First-principles data

[PBE] Sr3VSbBi2 (Cmce, No. 64): largest on-site spin moment = 2.010 Bohr magnetons
[PBE+D3(BJ)] AgSe2NbO7 (Cmcm, No. 63): atomic volume = 14.1 Å^3/atom [expt.: volume 14.10 Å³/atom (293 K, diffraction)]
[PBEsol] InMg (Pm-3m, No. 221): calculated electronic band gap = 0.00 eV
[HSE06@PBE] HfO2 (Pca21), +1.6% uniaxial strain along [100]: calculated direct band gap = 6.495 eV [expt.: unstrained HfO2 (phase not stated): smallest direct gap 5.9 eV]
[PBEsol] Al8MoTi3 (Amm2, No. 38), +1.5% [100] uniaxial strain: D(E) averaged from about 0.4 eV below to about 0.4 eV above EF = 0.569 states/eV per atom, total energy per atom referenced to zero strain = 1.571 meV per atom, stress along the uniaxial loading direction (positive for tension) = 2.351 GPa
[r2SCAN] rock-salt LiBr (Fm-3m): melting temperature = 711.0 K [expt.: melting point 825 K (cubic)]
[optB88-vdW] Cd3SSe2 (I-4m2): calculated direct band gap = 0.643 eV
[PBE+D3(BJ)] ordered GaTe0.5Se0.5 (P-6m2, No. 187), +1.6% [1-100] uniaxial strain: atomic volume = 27.5 Å^3/atom
[r2SCAN+D3(BJ)] tellurium-I, -1.5% [11-20] uniaxial strain: total energy per atom referenced to zero strain = 0.554 meV per atom, stress along the uniaxial loading direction (positive for tension) = -0.322 GPa
[PET-MAD-S 1.6 (machine-learned potential)] Ge7SeTe6 (R3): ΔEf = -0.05 eV/atom
[PBE] face-centered cubic palladium: D(E) averaged from about 0.2 eV below to about 0.2 eV above EF = 2.245 states/eV per atom, Fermi velocity averaged over the Fermi surface = 2.747 10⁵ m/s
[PBEsol] LaBiAl2O6 (Fm-3m), on the lattice of LaLuAl2O6 (remark: doubtful): directional harmonic mean hole mass ⟨1/mh*⟩⁻¹ = 1.207 m0
[r2SCAN] B32 InLi: ΔEf = -0.37 eV/atom
[PBEsol] GeSi3 (P3m1), -1.2% biaxial strain in the (0001) plane (remark: doubtful: the gap is so narrow that the bands may be inverted): directional harmonic mean hole mass ⟨1/mh*⟩⁻¹ = 0.212 m0
[PBEsol] hexagonal lanthanum(III) chloride, -0.8% biaxial strain parallel to (0001): atomic volume = 25.5 Å^3/atom
[PBEsol] SnBaS2 (R-3m, No. 166), at the lattice parameters of PbSnS2: arithmetic mean of the Voigt and Reuss shear moduli = 28.54 GPa, Young's modulus E in the Hill approximation = 77.30 GPa, C11 = 124.0 GPa, C12 = 51.26 GPa, C13 = 86.27 GPa
[SevenNet-0 (machine-learned potential)] Al3In3As2Sb4 (Cm, No. 8): atomic volume = 30.6 Å^3/atom
[HSE06@PBE] ordered Sr0.5Ca0.5O (R-3m, No. 166), pressure: 2 GPa: calculated direct band gap = 5.450 eV
[r2SCAN] NbY (Pm-3m, No. 221): atomic volume = 23.6 Å^3/atom
[RPBE+U] Na2NiTiO4 (P2/m), +0.75% biaxial strain in the (100) plane: largest on-site spin moment = 1.796 Bohr magnetons
[PBE] CuAgCl2 (P3m1, No. 156), +3.6% biaxial strain in (0001), no Poisson relaxation (remark: without LO-TO splitting): highest Γ-point phonon frequency = 213 1/cm
[r2SCAN] Pt7Cu3 (C2) (remark: doubtful: it includes the strain energy of another functional's geometry): ΔEf = -0.07 eV/atom
[PBEsol] AlMn2Nb (Fm-3m, No. 225), at the lattice parameters of VMn2Al (remark: without LO-TO splitting): highest Γ-point phonon frequency = 403 1/cm
[rSCAN] PbSiGe2 (P-4m2), +1% uniaxial strain along [110]: calculated electronic band gap = 0.00 eV